DFT results

1. tetragonal Ni$_{3}$Fe (I4/mmm): EAM (force field) total-energy difference E − E_Pmmn -27.89 meV atom⁻¹
2. tetragonal Fe$_{2}$Co$_{2}$N (P4/mmm), -3.6% biaxial strain in the (001) plane, other dimensions held: DFT (PBE) total magnetic moment per atom 1.44 Bohr magnetons per atom
3. tetragonal TaGeSi (I4mm): SCAN (remark: doubtful: it includes the strain energy of another functional's geometry) formation energy from the elements -0.24 eV/atom
4. orthorhombic ZrSiO$_{4}$ (Imm2), +1.2% shear strain between [100] and [001]: DFT (PBE) (remark: doubtful) hole effective mass (harmonic mean over directions) 2.857 mₑ
5. CdMg4S5 (R3m): PET-OMAD-S (machine-learned potential) elastic modulus C$_{44}$ 15.37 GPa, ν$_{H}$ 0.367, longitudinal acoustic velocity (polycrystalline average) 5.436 km s⁻¹, v$_{t}$ (polycrystal) 2.493 km s⁻¹, Debye characteristic temperature from elastic data 294.2 K
6. orthorhombic Ba$_{2}$LaAg$_{3}$O$_{7}$ (Pmmm): DFT (PBEsol) formation energy from the elements -1.63 eV/atom
7. monoclinic Lu$_{2}$GaAlO$_{6}$ (Cm): HSEsol calculated band gap E$_{g}$ 4.96 eV
8. zinc-blende SiC: PET-OMAD-S (machine-learned potential) empirical Vickers hardness estimate 26.20 GPa, longitudinal acoustic velocity (polycrystalline average) 11.75 km s⁻¹, v$_{t}$ (polycrystal) 7.343 km s⁻¹, Debye characteristic temperature from elastic data 1105 K; vs experiment: microindentation hardness 25.5 GPa (β), longitudinal speed of sound 11.2 km/s (cubic), Debye temperature 1200 K (3C); SiC (phase not stated): transverse speed of sound 7750 m/s (ceramic, ultrasonic pulse-echo)
9. zinc-blende ZnS (F$\bar{4}$3m), +1% uniaxial strain along [111]: GW (G0W0@PBE) calculated smallest direct gap 3.289 eV; vs experiment: unstrained ZnS (β, F-43m): band gap 3.54 eV (300 K)
10. CSi7 (P-4m2): PET-OMat-S (machine-learned potential) isotropic shear modulus μ (Hill approximation) 65.16 GPa, Young's modulus E in the Hill approximation 160.9 GPa, elastic modulus C$_{11}$ 187.3 GPa, elastic modulus C$_{12}$ 45.49 GPa, elastic modulus C$_{13}$ 67.08 GPa, elastic modulus C$_{33}$ 175.5 GPa
11. Cd4S3Te (P3m1), -3.6% biaxial strain in the (0001) plane, other dimensions held: DFT (PBEsol) lowest ω$_{opt}$(Γ) (< 0 if imaginary) 11.70 cm-1
12. tetragonal BaSnTi$_{2}$O$_{6}$ (P4/mmm): DFT (PBEsol) (remark: doubtful) m$_{e}$* 0.60 mₑ
13. trigonal Y$_{2}$GaSbN$_{4}$ (P3m1), at 3 GPa: r2SCAN+rVV10 density of states within about 0.2 eV of the Fermi energy 0.107 states/eV per atom
14. Pb2HfNbO6 (P4/mmm), at 5 GPa: DFT (PBE) cell volume per atom 13.6 Å³/atom
15. orthorhombic InAl$_{2}$P$_{2}$As (Imm2): PET-MAD-S 1.6 (machine-learned potential) cell volume per atom 22.9 Å³/atom
16. NiAg (R-3m): PET-OMat-S (machine-learned potential) elastic modulus C$_{44}$ 41.83 GPa, ν$_{H}$ 0.333, longitudinal acoustic velocity (polycrystalline average) 4.542 km s⁻¹, v$_{t}$ (polycrystal) 2.274 km s⁻¹, Debye characteristic temperature from elastic data 313.5 K
17. trigonal B$_{5}$AlSb$_{6}$ (P3m1): optB88-vdW density of states within about 0.4 eV of the Fermi energy 0.072 states/eV per atom
18. monoclinic Sr$_{2}$ZnWO$_{6}$ (P2$_{1}$/c): DFT (PBEsol) cell volume per atom 12.4 Å³/atom; vs experiment: volume 12.52 Å³/atom (diffraction)
19. trigonal Pd$_{2}$NiSi$_{6}$ (P$\bar{3}$m1): PET-OMat-S (machine-learned potential) (remark: doubtful: it relaxed to a cell whose proportions differ from the given one's by over 8%) cell volume per atom 15.3 Å³/atom
20. hexagonal BaNi$_{2}$Al$_{9}$ (P6/mmm): DFT (PBE) lattice parameter along the a axis 7.944 Å, cell parameter along the c axis 3.974 Å; vs experiment: a = 7.93, c = 3.96 Å (single crystal, X-ray diffraction)
21. cryolite-type Na$_{3}$YF$_{6}$: HSE06 hybrid DFT calculated smallest direct gap 8.935 eV
22. Co2PtPdSi2 (P-4m2), +3% uniaxial strain along [001]: PET-OMAD-S (machine-learned potential) cell volume per atom 13.5 Å³/atom
23. Ga4SeS3 (P3m1), +1.2% uniaxial strain along [1-100]: PBE+D3(BJ) average transverse strain -0.272 %
24. orthorhombic CdIn$_{2}$Se$_{2}$Te$_{2}$ (Ama2): DFT (PBE) (remark: doubtful: the gap is so narrow that the bands may be inverted) m$_{e}$* 0.09 mₑ
25. Cd4Se3Te (P3m1): r2SCAN+D3(BJ) calculated band gap E$_{g}$ 0.51 eV
26. orthorhombic Ag$_{3}$Cu$_{3}$SnGe (Pmm2): PET-OMat-S (machine-learned potential) cell volume per atom 16.3 Å³/atom
27. monoclinic Sc$_{5}$AlN$_{6}$ (C2/m), +1% biaxial strain in the (001) plane: DFT (PBE) energy relative to the unstrained structure 3.055 meV atom⁻¹, average in-plane stress (tensile positive) 4.573 GPa
28. monoclinic B$_{4}$AlSbAs$_{4}$ (Cm), +3% shear strain between [010] and [001]: DFT (PBE) hole effective mass (harmonic mean over directions) 0.243 mₑ, energy relative to the unstrained structure 4.639 meV atom⁻¹, shear component of the stress tensor 2.988 GPa
29. orthorhombic Pb$_{2}$SnTiS$_{6}$ (Pmm2): SevenNet-0 (machine-learned potential) (remark: without LO-TO splitting) ω$_{max}$(Γ) 481 cm-1
30. brucite (MgH$_{2}$O$_{2}$): DFT-LDA hole effective mass (harmonic mean over directions) 1.206 mₑ, isotropic shear modulus μ (Hill approximation) 51.21 GPa, Young's modulus E in the Hill approximation 124.5 GPa, elastic modulus C$_{11}$ 185.8 GPa, elastic modulus C$_{12}$ 54.85 GPa; vs experiment: shear modulus 35.8 GPa (Brillouin elastic constants), C11 156.7 GPa (brucite, trigonal, single crystal, 300 K, Brillouin scattering), C12 44.4 GPa (brucite (CdI2-type, trigonal), single crystal, 300 K, Brillouin spectroscopy)
31. zinc-blende HgSe (F-43m): r2SCAN meta-GGA density 7.817 g/cc, average nearest-neighbour interatomic distance 2.682 Å, lattice parameter along the a axis 6.193 Å, avg. NN distance at the Se site (4 neighbors) 2.682 Å; vs experiment: density 8.266 g/cm³ (tiemannite), a = 6.085 Å (tiemannite, synthetic, X-ray diffraction)
32. rhombohedral Sc$_{2}$Sb$_{2}$S$_{3}$Se$_{3}$ (R3m), at 1 GPa: optB88-vdW cell volume per atom 24.1 Å³/atom